DFT results

ZnO (zinc oxide), +2.4% biaxial strain in the (10-10) plane, other dimensions held / HSE / calculated lowest direct bandgap: 2.353 eV / E(ε) − E(0): 13.18 meV atom⁻¹ / half-trace of the in-plane stress tensor (compression negative): 7.027 GPa [experiment: unstrained ZnO (P63mc): band gap = 3.37 eV (powder, 10 K, photoluminescence)]
Ba2GaVO6 (barium gallium vanadium oxide) (Fm-3m) / evGW@r2SCAN / calculated lowest direct bandgap: 3.717 eV
orthorhombic perovskite SrZrO3 (Pnma), +1% biaxial strain in the (001) plane / evGW0@r2SCAN / calculated lowest direct bandgap: 5.641 eV
Ga2S3 (gallium sulfide) (Pbcn) / evGW0@r2SCAN / calculated lowest direct bandgap: 1.929 eV [experiment: Ga2S3 (α, monoclinic, Cc): optical gap = 3.44 eV]